DFT results

With PBEsol, we obtain for orthorhombic Ru2LaB2 (space group Fddd, #70) a Debye temperature from elastic constants of 363.1 K. As measured, Ru2LaB2 (Ru2LaB2-type orthorhombic, F222) has a Debye temperature of 343 K (ceramic, calorimetric, heat capacity). With r2SCAN+rVV10, we obtain for HgCoC4N4Se4 (space group I-4) (remark: doubtful: it relaxed to a cell whose proportions differ from the given one's by over 8%) a max. atomic spin moment ms of 2.472 Bohr magnetons. With rVV10, we obtain for a substitutional gallium impurity at the tin site (Ga_{Sn}) (site 1 of 3) in hexagonal Sn6Nb6Ca (space group P6/mmm, #191) (1 in every 12 substituted) a density of states within about 0.4 eV of the Fermi energy of 0.597 states/eV per atom. Calculations on Cd substituting for In in HInO2 (space group P213) (1 in 8) with GAM yield a substitution energy E_sub of 2.71 eV.